Li3Co2Ni2H4 [P4/nmm, no. 129] by a learned potential, on a structure that the potential relaxed and DFT didn't -> volume by a learned potential, on a structure that it relaxed and DFT didn't 8.09 Å³ per atom, formation energy by a learned potential, on a structure that it relaxed and DFT didn't -0.220 eV per atom, energy above rivals by a learned potential, on a structure that it relaxed and DFT didn't 68 meV per atom
wadeite-type K2TiSi3O9 by HSE06 hybrid DFT -> calculated least direct gap 5.20 eV, density 2.95 g/cm³
Ni3Ti5Cl24 [C2/m, no. 12] by r²SCAN+U+rVV10 -> bulk modulus 16 GPa
LiCoBr2F [C2/m] by r²SCAN+U -> density 4.17 g/cm³, energy above competing phases 25 meV/atom
Na2Sn2Se3 (2 2 -1) [C2/c, no. 15] by r²SCAN+rVV10 -> surface energy 0.35 J/m2
CoRu (10-10) [P63/mmc, no. 194] by r2SCAN meta-GGA -> surface energy 2.39 J/m2
Ba3GaTiN4 [C2/c] by r2SCAN meta-GGA -> density 5.36 g/cm³, energy above competing phases 48 meV/atom, cohesive energy 4.67 eV/atom
α″-Fe8N by r2SCAN meta-GGA -> shear modulus 83 GPa, Young's modulus 217 GPa
W3Te2S12 [P1, no. 1] by r²SCAN+D4 -> net moment 0.00 μB/atom
Sc2Fe3Ru [P63/mmc, no. 194] by r2SCAN meta-GGA -> largest atomic moment 2.65 μB, magnetisation 0.80 T, size of the spin polarisation at Fermi level 18 %, lead of parallel spins over the best other order 36 meV per magnetic atom
MnO [Pm-3n] by r²SCAN+U -> volume 16.3 Å³/atom; vs experimental value: MnO (Fm-3m): volume 10.97 Å³/atom (diffraction)
CoPd5Si2 [Pmc21] by r2SCAN meta-GGA -> volume 14.1 Å³/atom
YNi2C2 [Pmc21, no. 26] by r2SCAN meta-GGA -> volume 12.5 Å³/atom
AlRuO3 [I4/mmm, no. 139] by r2SCAN meta-GGA -> density 5.56 g/cm³, energy above competing phases 304 meV/atom, cohesive energy 5.57 eV/atom
Be2AlO2N [R3m, no. 160] by HSE06 hybrid DFT -> calculated band gap 6.87 eV
BaSr5As3 [P-1] by r2SCAN meta-GGA -> volume 36.1 Å³/atom